Computed values

compound & symmetry & system & method & remark & result & expt. \\
\hline
Te₂Se & - & neutral Te vacancy (V_Te) (6-fold site) in a sheet, Se-rich environment, 48 atoms per supercell & HSE06 hybrid DFT & doubtful: the cells may differ in a second way, such as a distortion that only some of them made, so their differences needn't come from the stated change & formation energy 0.30 eV & - \\
(001) W₅V₂ surface & C2/m & d_slab = 6.9 Å & DFT (PBEsol) & - & surface energy 4.09 J/m² & - \\
Sn₂ZrHf₂Se₁₀ & P1̄ & substitutional Sb on the Se site (Sb_Se) (next to 1 Hf and 2 Sn), substitution level 1/20 & r2SCAN+D3(BJ) & - & substitution energy 1.51 eV & - \\
Ba2ThCu2S5 & C2/m & Zn substituting for Cu, 1 in 6 & r2SCAN meta-GGA & - & calculated widest gap near the Fermi level 1.090 eV; calculated gap between filled and empty levels 0.000 eV & undoped Ba2ThCu2S5 (C2/m): band gap = 1.86 eV (single crystal, single-crystal optical measurement) \\
GaCrAg₂F₈ & Cmmm & neutral Ag vacancy (V_Ag), 24-atom supercell, elemental reference states & r2SCAN+rVV10 & - & formation energy 1.17 eV & - \\
(100) CoZr₂Sc surface & Pnma & d_slab = 6.2 Å & HSE06 hybrid DFT & - & density of states within about 0.2 eV of the Fermi level 0.725 states/eV per atom & - \\
InSc₃Y₂N₆ & Pm & substitutional Ga on the Sc site (Ga_Sc) (site 1 of 3), substitution level 1/6 & r2SCANh & - & calculated widest gap near the Fermi level 1.884 eV; calculated gap between filled and empty levels 1.884 eV & - \\
Ta3Mo13 & Pm-3m & - & HSE06 hybrid DFT & - & calculated band gap 0.00 eV & - \\
(112̄0) InHf₄MgN₂ surface & P6̄m2 & d_slab = 6.4 Å & HSE06 hybrid DFT & doubtful: it includes the strain energy of another functional's geometry & surface energy 1.82 J/m² & - \\
Zr4CoGa & P4/mcc & - & vdW-DF-C09 & - & density of states within about 0.4 eV of the Fermi level 1.275 states/eV per atom & - \\
MgSnO2 & Pmm2 & sheet, 1 layer & HSE06 hybrid DFT & doubtful: it includes the strain energy of another functional's geometry & formation energy -1.81 eV per atom & - \\
Fe₄Co₈SiGe₃ & Pm3̄m & - & r2SCAN meta-GGA & - & formation energy -0.19 eV per atom & - \\